Calculations on rhombohedral Y2Ru3Cu (R-3m) with DFT-PBEsol yield a volume of 17 Å^3/atom. Calculations on orthorhombic Co2Ni2Cu3 (Imm2) (uniaxial strain ε = -1% along [001]) with MACE-MPA-0 (machine-learned potential) yield a volume of 11 Å^3/atom. With N12, we obtain for RuBiO3 (Pm-3m) a volume of 12 Å^3/atom. Calculations on triclinic Rh4Au2Ni5 (P-1) with hybrid DFT (HSE06) (remark: doubtful: the cell isn't fully relaxed) yield a volume of 14 Å^3/atom. Calculations on hexagonal Cr2TiW2N5 (P-6m2) (ordered, space group P-6m2, 0% unlike pairs) with DFT-PBEsol yield a volume of 9 Å^3/atom. Calculations on BaAlO3 (Pm-3m) with r2SCAN-L yield a volume of 12 Å^3/atom. Calculations on trigonal NbCo2Cu3Al2 (P3m1) with SevenNet-0 (machine-learned potential) yield a volume of 13 Å^3/atom. Calculations on tetragonal Ba2Au2STeF2 (P4mm) with PET-MAD-S 1.6 (machine-learned potential) yield a volume of 23 Å^3/atom. With PET-OMAD-S (machine-learned potential), we obtain for monoclinic Cr3WB4 (Pc) (+1.2% (001) biaxial strain) a volume of 9 Å^3/atom. With rVV10, we obtain for triclinic C18H4F4N4S4 (P-1) (2 GPa) (remark: doubtful: the cell isn't fully relaxed) a volume of 11 Å^3/atom. When C18H4F4N4S4 (P-1) at ambient pressure is measured, the volume is 12.15 Å³/atom (93 K, diffraction). With hybrid DFT (HSE06), we obtain for triclinic Co3P2O8 (P-1) (remark: doubtful: the cell isn't fully relaxed) a volume of 11 Å^3/atom. In experiments on Co3P2O8 (P21/c), the volume is 12.29 Å³/atom (diffraction). Calculations on AuIn2 (Fm-3m) (-1.5% biaxial strain in the (110) plane) with DFT-PBEsol yield a volume of 23 Å^3/atom. As measured, unstrained AuIn2 (Fm-3m) has a volume of 22.91 Å³/atom (diffraction). Calculations on orthorhombic HfV4Mo (Cmmm) with r2SCAN+rVV10 yield a volume of 15 Å^3/atom. Calculations on CsCl-type CsBr (Pm-3m) (-2.4% biaxial strain in the (110) plane) with DFT (r2SCAN) yield a volume of 39 Å^3/atom. With DFT (r2SCAN), we obtain for tetragonal Ag3Ni2F7 (I4/mmm) (16 GPa) a volume of 11 Å^3/atom. With DFT (r2SCAN), we obtain for monoclinic Ag7Au (C2/m) a volume of 17 Å^3/atom.